Simulation summary

SnSiO4 in No. 5 | DFT-PBE | computed min. direct gap: 2.632 eV
In2Al8P5Sb5 in No. 8, under uniaxial strain of +4.5% in the [010] direction, other dimensions fixed | HSE06@PBE | computed min. direct gap: 1.286 eV
diamond (carbon), pressurized to 4 GPa | DFT (LDA) | computed min. direct gap: 5.594 eV; vs measured: C (diamond, Fd-3m) at ambient pressure: smallest direct gap 7.3 eV
Y3TaO7 in C2221, +2% uniaxial strain along [010], other dimensions held | HSE06@PBE | computed min. direct gap: 5.660 eV
Ge5Si3 in P3m1, +2% biaxial strain in the (0001) plane | GFN1-xTB (tight binding) | computed min. direct gap: 0.568 eV
Mg2Zn3O5 in No. 160, pressurized to 3 GPa | DFT (LDA) | computed min. direct gap: 1.627 eV; vs measured: Zn0.6Mg0.4O (alloy, wurtzite, P63mc): optical gap 4.35 eV (film, 298 K, approximate, excitonic absorption edge, barrier layers, optical transmittance)
HfZr2TiO8 in No. 12 | r2SCAN0 | computed min. direct gap: 5.214 eV
cotunnite-type plumbous bromide | DFT-HSE06 | computed min. direct gap: 4.188 eV; vs measured: optical gap 3.97 eV (8 K, polarized reflectance)